GAM predicts that the SrPdIn (101̄0) surface (P6̄2m) (19.6 Å thick layer) (remark: doubtful) has a density of states N(E) averaged over approximately EF ± 0.2 eV of 0.577 states/eV per atom.

rVV10 predicts that CaSi3 (I4/mmm) has a density of states N(E) averaged over approximately EF ± 0.4 eV of 0.344 states/eV per atom.

r²SCAN+rVV10 predicts that Au₉Cu₈Ag (Cm) (two solute atoms far from each other) has a density of states N(E) averaged over approximately EF ± 0.4 eV of 0.295 states/eV per atom.

r²SCAN+D4 gives neutral Li in an interstitial position in CsRbTeF₆ (P3) (supercell of 27 atoms) a total magnetization of the cell of 1 μB and a largest atomic spin magnetic moment of 0.225 μB.

vdW-DF-C09 predicts that a neutral V-on-Ge antisite (site 1 of 2) in V12RuGe3 (Pmmm) (32-atom cell, from the pure elements) (remark: doubtful: it includes the strain energy of another functional's geometry) has an energy of formation of 1.30 eV.

PBEsol gives the (110) surface of Sr2Ir (Fm-3m) (7.6 Å film) a work function of 2.86 eV.

r2SCAN gives the Ba₃SrCa₂ (1 1 0) surface (P4/mmm) (13.2 Å thick layer) a work function of 2.36 eV.

PBEsol predicts that HfTi2Ga2 (P4/mbm) has a density of states N(E) averaged over approximately EF ± 0.4 eV of 0.961 states/eV per atom, a GH of 84.24 GPa, a VRH-averaged elastic modulus E of 207.7 GPa, a C11 of 245.4 GPa, a C12 of 70.17 GPa and a C13 of 88.38 GPa.

r2SCAN predicts that a substitutional C impurity at the N site (site 7 of 8) in Ti₅Cr₃N₈ (P4mm) (dopant: C, 6.25%) has a density of states N(E) averaged over approximately EF ± 0.4 eV of 0.368 states/eV per atom, a DOS spin polarization near EF of 2.15 %, a total magnetization of the cell of 15.22 μB and a largest atomic spin magnetic moment of 2.474 μB.

r2SCAN predicts that L10 CoPt (P4/mmm) has a density of states N(E) averaged over approximately EF ± 0.4 eV of 0.836 states/eV per atom, a DOS spin polarization near EF of -63.23 % and a largest atomic spin magnetic moment of 2.113 μB. In experiments on it, the ordered moment is 1.7 μB (for Co, on a powder).

HSE06 predicts that the (111) surface of Ni6In2N (Fm-3m) (4.3 Å film) has a theoretical band gap of 0.00 eV.

r2SCAN predicts that a substitutional P impurity at the N site in LaRh₂Si₂N (I4/mmm) (on 1 of 5 sublattice sites) has an a-axis lattice constant of 4.050 Å, a length of lattice vector c of 12.03 Å, an average distance from the dopant site to its 2 nearest neighbors of 2.218 Å and a relative variation of the volume per atom of 3.693 %.

r2SCAN gives a substitutional Nb impurity at the Ti site in L12 TiCo₃ (Pm3̄m) (on 1 of 8 sublattice sites) (remark: doubtful) an a-axis lattice constant of 3.592 Å, an average distance from the dopant site to its 12 nearest neighbors of 2.565 Å and a relative variation of the volume per atom of 0.344 %.

HSE06 predicts that the InGaBi₂ (1 1 0) surface (C2/m) (4.3 Å thick layer) (remark: doubtful: it includes the strain energy of another functional's geometry) has a surface energy per unit area of 0.24 J m-2.

HSE06 gives Cu₄Si₂TeSe₅ (P1) a mean Te–neighbor distance (4 nearest neighbors) of 2.525 Å.

PBEsol gives a neutral Pd vacancy defect (site 2 of 3) in Ca₂Pd₃Sb₄ (I4/mmm) (supercell of 36 atoms) a density of states N(E) averaged over approximately EF ± 0.4 eV of 0.414 states/eV per atom.